C2H2F5N3S (P21/c): calculated and measured properties

Volume: calculated: r2SCAN+rVV10 10.91 Å³/atom | expt.: 11.42 Å³/atom (90 K, diffraction)